First-principles data

| crystal | space group | case | measured | theory | remark | result |
|---|---|---|---|---|---|---|
| Li2Sr6SbAsO12 | R-3 | - | - | DFT (r2SCAN) | - | mh* (harmonic average over directions) 2.133 m₀ |
| breithauptite (nickel monoantimonide) | - | -2% strain applied along the [0001] axis | - | LAK | - | density of states N(E) averaged over approximately EF ± 0.2 eV 0.486 states/eV per atom; average band velocity magnitude at EF 6.195 10⁵ m/s; strain energy per atom 2.830 meV/atom; uniaxial stress (+ tensile, − compressive) -2.582 GPa |
| Hf1 S1 Se1 | P3m1 | under biaxial strain of -0.5% in the (0001) plane | - | PBE+D3(BJ) | - | volume per atom 22.7 Å³/atom |
| B1 carborundum | - | - | SiC (phase not stated): formation enthalpy -66.2 kJ/mol (298 K) | TPSS | doubtful: it includes the strain energy of another functional's geometry | E_form 0.33 eV/atom |
| Ge1 Mg2 O6 Sn1 | R3 | - | - | DFT-PBE | - | mh* (harmonic average over directions) 1.931 m₀ |
| Ge3 Si5 | Cm | under biaxial strain of +3% in the (100) plane | - | Tersoff (force field) | - | strain energy per atom 20.13 meV/atom; average in-plane normal stress (+ tensile, − compressive) 4.668 GPa |
| Cl3 La2 N1 | Ibam | under biaxial strain of +1% in the (001) plane | - | DFT-PBEsol | - | computed lowest direct band-gap energy E_dir 3.375 eV |
| BaFe2P2 | I4/mmm | - | - | revPBE | - | E_form -0.78 eV/atom |
| barium calcium hafnium oxide BaCaHf₂O₆ | Pmm2 | - | - | DFT (r2SCAN) | - | computed band gap Eg 4.33 eV |
| Sc2Ge2S5 | P-3m1 | - | - | rev-vdW-DF2 | - | theoretical density 3.533 g/cm^3; average nearest-neighbor distance 2.596 Å; unit-cell parameter a 3.761 Å; c lattice constant 15.18 Å; average first-shell bond length around the S site 2.654 Å |
| c-boron nitride | - | - | highest zone-centre phonon 1056 cm⁻¹ (zinc blende (cubic), Raman scattering) | DFT-PBEsol | without LO-TO splitting | highest-frequency Γ mode without LO–TO splitting 1047 1/cm |
| indium hafnium oxide In₂Hf₂O₇ | C2/m | - | - | DFT-PBEsol | - | computed band gap Eg 2.61 eV |